## Si: silicon with 3 P added and 4 Si removed, in charge state +1, structure 2c4a44
PBEsol results
energy relative to the initial configuration: -1.52 eV

## 2H-copper gallium oxide
r2SCAN+rVV10 results
average volume per atom: 11 Å3/atom
experimental value: CuGaO2 (R-3m): volume = 11.32 Å³/atom (diffraction)

## thorium nitride fluoride (R3̄m)
vdW-DF3-opt2 results
average volume per atom: 16 Å3/atom

## Pb₅O₄I₂ (C2/m)
r2SCAN+rVV10 results
net magnetic moment μ: 0.0 Bohr magnetons per atom